Crystal	Symmetry	System	observed	Method	Remark	Result
Ba2OTe	P4/nmm	-	volume 31.49 Å³/atom (200 K, diffraction)	AFQMC on the volume (with the RPA's size correction)	-	AFQMC bulk modulus 40.2 GPa; V_AFQMC 31.79 Å^3/atom; AFQMC volume correction -1.7 %
YMoO3	Pnma	u: 3.5, double counting: following, bands: r2scan, kelvin: 600	-	r2SCAN+DMFT at 600 K with U = 3.5 eV, paramagnetic	-	Eg (DMFT, paramagnetic) 1.34 eV; largest screened local moment along one axis from paramagnetic DMFT 2.65 μB; maximum instantaneous local moment along a single axis (DMFT) 2.84 μB
Ni2GeO4	Fd-3m	(311) surface	-	r²SCAN	-	surface energy σ 1.8 J/m^2
HgCd4S5(210) surface	I-4	-	-	r2SCAN+rVV10	-	surface energy σ 0.5 J/m^2
HgGeTe	Pnma	-	-	r2SCAN+rVV10	-	shear modulus 17 GPa; Young's modulus (Y) 45 GPa
SmPtGe2	Immm	-	-	r²SCAN	-	volume per atom 20 Å^3/atom
Y3VO6	Cmc21	-	-	HSE	the magnetic order is undecided	net magnetization 0.2 μB per atom
rock-salt YP	Fm-3m	-	band gap 1.0 eV	HSE	-	calculated energy gap 0.0 eV
Ti3N2	R-3c	-	-	r²SCAN	-	shear modulus 143 GPa; Young's modulus (Y) 359 GPa
LiBeH3	C2	-	-	r²SCAN	the crystal is unstable	energy cost of H2 loss 0.15 eV per molecule
NdCu3Fe4O12	Im-3	couplings: orders-hse06, transition: Néel, kelvin: 300	-	HSE06 fit to orders, Monte Carlo	-	Néel temperature from HSE06 energy mapping 459 K
scheelite-type SrMoO4	I41/a	-	shear modulus 33.4 GPa (Hill average from single-crystal elastic constants, ultrasonic pulse), Young's modulus 87 GPa	r2SCAN+U	-	shear modulus 36 GPa; Young's modulus (Y) 92 GPa
TiNiAs	Pnma	-	-	r²SCAN	-	heat of formation -0.8 eV atom⁻¹
KAs2	C2/m	-	-	r²SCAN	-	net magnetization 0.0 μB per atom
Sn3S4	C2/m	-	-	r2SCAN+rVV10	-	volume per atom 26 Å^3/atom
half-Heusler ScRhTe	-	-	-	the RPA on a second structure type (on r2SCAN's orbitals)	-	relative energy of the ZrBeSi-type phase in the random-phase approximation 333 meV atom⁻¹
Ti5Sn	Cmmm	-	-	r²SCAN	-	volume per atom 18 Å^3/atom
potassium tetrafluoroiodate(III)	I4/mcm	-	-	HSE	-	calculated energy gap 4.5 eV
ZB indium monoarsenide	-	-	-	r2SCAN+rVV10	-	net magnetization 0.0 μB per atom
PdTe5	P-3m1	-	-	r²SCAN	-	volume per atom 29 Å^3/atom
Fe5CoGa2	Pbam	-	-	GGA-PBEsol	-	volume per atom 12 Å^3/atom
LaTh2Si6	I41/amd	-	-	r²SCAN	-	net magnetization 0.0 μB per atom
Fe2CuSn2	Pmma	-	-	r²SCAN	-	bulk modulus 100 GPa
Ca2CuNiN2	Pmmm	double counting: fixed, bands: r2scan, kelvin: 600	-	r2SCAN+DMFT at 600 K with a fixed double counting, paramagnetic	-	Eg (DMFT, paramagnetic) 0.0 eV; largest screened local moment along one axis from paramagnetic DMFT 0.19 μB; maximum instantaneous local moment along a single axis (DMFT) 1.057 μB
Ti2VIn	Fm-3m	-	-	r²SCAN	-	net magnetization 0.5 μB per atom
LiAu4F5	I4	-	-	r2SCAN+rVV10	-	net magnetization 0.0 μB per atom
Zn3CrN4	Pmn21	-	-	r²SCAN	-	bulk modulus 169 GPa
Cd2SnSe4	Imma	-	-	r2SCAN+rVV10	-	volume per atom 26 Å^3/atom
red zinc diphosphide(111) surface	-	-	-	r²SCAN	-	surface energy σ 0.8 J/m^2
AgGaSeS	Cc	-	AgGaSeS (alloy, I-42d): band gap 2.33 eV (nanostructure, UV-vis absorption edge extrapolation)	r²SCAN	-	calculated energy gap 1.2 eV
SrLaAu3	Cmcm	-	-	GGA-PBEsol	-	heat of formation -0.7 eV atom⁻¹
ZnBeSn2N4	I-4	-	-	HSE	-	calculated minimum direct band gap 1.71 eV; calculated Eg (with SOC) 1.71 eV